Calculated properties

MACE-MPA-0+D3(BJ) (machine-learned potential) gives a neutral vacant phosphorus site (next to 1 Ga and 3 In) in orthorhombic In5GaP6 in C222, No. 21 (24-atom cell, from the pure elements) a defect formation enthalpy ΔH_f of 1.97 eV.
DFT-LDA predicts that a nanosheet of orthorhombic ZrSnSe4 in Cmc2_1, No. 36 (3 layers) has an orientationally averaged effective hole mass (harmonic average) of 0.422 m0.
SevenNet-l3i5 (machine-learned potential) gives an aluminum substitutional on nickel in hexagonal LaNi2Ag3 in P6/mmm, No. 191 (1 in 12) an energy of substitution of -0.98 eV.
HSE gives a calcium substitutional on barium in tetragonal BaLa2ZnO5 in I4/mcm, No. 140 (1 in 4) a calculated maximum gap around the Fermi energy of 4.787 eV and a calculated energy separation between the highest filled and lowest empty states of 4.787 eV. In the lab, BaLa2ZnO5 (I4/mcm) shows an optical gap of 4.7 eV (roughly, from a Tauc plot for an indirect gap, at an unstated temperature, by diffuse reflectance, on a powder).
MACE-MPA-0 (machine-learned potential) gives a vanadium substitutional on hafnium in tetragonal ordered Hf0.5Ti0.5NiGe2 in P4mm, No. 99 (1 in 4) an energy of substitution of 1.60 eV.
GGA-PBEsol gives tetragonal Fe3Ni in I4/mmm, No. 139 a unit-cell edge length a of 3.461 angstrom and a unit cell dimension c of 7.307 angstrom.
GGA-PBEsol predicts that trigonal plutonium(III) oxysulfide in P-3m1, No. 164 has a calculated energy separation between the highest filled and lowest empty states of 0.000 eV.
r²SCAN predicts that monoclinic ordered Cd0.2Hg0.2Zn0.6S in Pm, No. 6 has an orientationally averaged effective hole mass (harmonic average) of 0.454 m0 and a Hg2Zn3S5–Cd2Zn3S5 mixing energy (R3m endmembers as reference) of -0.323 meV per atom.